| Formula | Symmetry | Case | Theory | Volume [Å3/atom] | experiment |
|---|---|---|---|---|---|
| NiSc$_6$Te$_2$ | P-62m | - | MACE-MPA-0 (machine-learned potential) | 21.8 | - |
| hcp Cd | P6$_3$/mmc | - | DFT-LDA | 19.9 | volume 21.59 Å³/atom (diffraction) |
| TaPb$_2$FeO$_6$ | C2/m | - | PET-OMat-S (machine-learned potential) | 13.0 | - |
| cubic TiSnO$_3$ | - | - | DFT-LDA | 11.6 | - |
| Al4C2Sn | R3m | - | GGA-PBE | 15.8 | - |
| Sc$_5$InN$_6$ | P-6m2 | - | GGA-PBEsol | 13.4 | - |
| ordered Ba$_{0.5}$Sr$_{0.5}$TiO$_3$ | Pmm2 | - | SevenNet-0 (machine-learned potential) | 13.0 | - |
| Ca2P | R-3m | -1% biaxial strain in the (0001) plane | PBE+D3(BJ) | 32.4 | - |
| ordered MoSe$_{1.5}$Te$_{0.5}$ | P3m1 | -0.75% uniaxial strain along [0001] | DFT-LDA | 20.5 | - |
| NiAs-type NiTe | - | - | DFT-LDA | 17.5 | volume 18.45 Å³/atom (diffraction) |
| PdK$_2$Cl$_6$ | Fm-3m | - | SevenNet-0+D3(BJ) (machine-learned potential) | 24.9 | volume 24.86 Å³/atom (diffraction) |
| MnKI$_3$ | P6$_3$/mmc | - | SevenNet-l3i5 (machine-learned potential) | 39.6 | - |
| PbGeAs2 | R3m | - | GGA-PBEsol | 27.6 | - |
| ReMo$_2$TiS$_8$ | Pmm2 | -0.5% biaxial strain in the (010) plane | PBE+D3(BJ) | 16.9 | - |
| SnTiCa$_2$O$_6$ | P4/mmm | at 4 GPa | GGA-PBEsol | 11.9 | - |
| AlCuCoW | P4mm | -1% uniaxial strain along [100] | EAM (force field) | 13.9 | - |